{"formula": "trigonal NbSi₅C₆", "sg": "P3m1", "case": "-0.8% biaxial strain in the (0001) plane", "xc": "r²SCAN", "density of states within about 0.4 eV of the Fermi level [states/eV per atom]": 0.185, "energy relative to the unstrained cell [meV/atom]": 2.329, "mean in-plane stress, positive in tension [GPa]": -4.439}
{"formula": "orthorhombic MnI₂O₇", "sg": "Cmcm", "xc": "PBE+U", "largest spin moment on one atom [μB]": 3.150}
{"formula": "Cr2MoO9", "sg": "P4/mmm", "xc": "PBEsol", "lattice constant a [Å]": 3.671, "lattice constant c [Å]": 10.91, "density [g/cm³]": 3.884, "mean distance to the nearest neighbour [Å]": 1.812, "shortest distance from Mo to its first shell of neighbours [Å]": 1.835, "longest distance from Mo to its first shell of neighbours [Å]": 1.896}
{"formula": "wurtzite beryllium telluride", "case": "-2.25% biaxial strain in the (0001) plane, other dimensions held", "measured": "unstrained BeTe (F-43m): electronic permittivity = 6.9", "xc": "r²SCAN", "mean electronic relative permittivity": 7.006}
{"formula": "monoclinic In₄P₃As", "sg": "Pm", "xc": "r²SCAN", "formation energy [eV/atom]": -0.4}
{"formula": "CuZnCl4", "sg": "P-4m2", "xc": "PBE+D3", "calculated band gap [eV]": 0.0}
{"formula": "WC-type molybdenum monophosphide", "case": "-2% uniaxial strain along [11-20]", "xc": "MACE-MPA-0 (machine-learned potential)", "lowest optical phonon at the zone centre (negative if imaginary) [cm⁻¹]": 203.3}
{"formula": "trigonal MgZn₂Se₃", "sg": "P3m1", "case": "at 2 GPa", "xc": "HSE06@PBE", "calculated band gap [eV]": 2.5}
{"formula": "rhombohedral Au₂In₃Sb", "sg": "R3m", "case": "-2.25% biaxial strain in the (0001) plane", "xc": "PET-OMAD-S (machine-learned potential)", "volume [Å³/atom]": 24}
{"formula": "NbWS2Te2", "sg": "P3m1", "case": "+3% uniaxial strain along [11-20]", "xc": "PBE+D3(BJ)", "volume [Å³/atom]": 22}
{"formula": "W2Ru3", "sg": "R-3m", "xc": "PBE", "volume [Å³/atom]": 15}
{"formula": "monoclinic Zn₂HgS₂Se", "sg": "Cm", "xc": "LDA", "transverse speed of sound in a polycrystal [km/s]": 2.111, "elastic Debye temperature [K]": 254.3}
{"formula": "tetragonal Ga₃PAs₂", "sg": "I-4m2", "xc": "GW (G0W0 from PBE)", "calculated smallest direct gap [eV]": 1.366}
{"formula": "hexagonal ReWS₂Se₂", "sg": "P-6m2", "xc": "rev-vdW-DF2", "volume [Å³/atom]": 19}
{"formula": "orthorhombic Bi₂RuFeO₆", "sg": "Pmm2", "case": "+0.5% biaxial strain in the (100) plane", "xc": "rev-vdW-DF2", "remark": "doubtful", "longest distance from O to its first shell of neighbours [Å]": 2.266, "strain normal to the (100) plane [%]": -0.442}
{"formula": "MnFe2Al", "sg": "R-3m", "case": "-2% biaxial strain in the (11-20) plane", "xc": "LDA", "strain normal to the (11-20) plane [%]": 1.226}
{"formula": "rhombohedral Li₂TiWO₆", "sg": "R3", "xc": "PBEsol", "remark": "doubtful", "mean electron effective mass [m_e]": 1.37}
{"formula": "trigonal YBiIn₂O₆", "sg": "P-3m1", "xc": "PBE", "hole mass (harmonic mean over directions) [m_e]": 1.752}
{"formula": "monoclinic In₃GaP₄", "sg": "Cm", "xc": "r2SCAN+D3(BJ)+SOC", "volume [Å³/atom]": 24}
{"formula": "tetragonal MnCoNi₆", "sg": "P4/mmm", "case": "+1.5% uniaxial strain along [001]", "xc": "PET-OMat-S (machine-learned potential)", "volume [Å³/atom]": 11}
{"formula": "Ni3Ag3Sn2", "sg": "Amm2", "case": "-2% biaxial strain in the (001) plane", "xc": "PET-OMat-S (machine-learned potential)", "volume [Å³/atom]": 16}
{"formula": "tetragonal SrPbTi₂O₆", "sg": "P4/mmm", "case": "-1% biaxial strain in the (001) plane", "xc": "PBEsol", "remark": "doubtful", "mean electron effective mass [m_e]": 0.58}
{"formula": "monoclinic NbVO₅", "sg": "Cm", "xc": "GW (G0W0 from PBE)", "calculated band gap [eV]": 3.2}
{"formula": "orthorhombic CaCo₂CO", "sg": "Fmmm", "case": "at 8 GPa", "xc": "vdW-DF-cx", "density of states within about 0.2 eV of the Fermi level [states/eV per atom]": 0.487}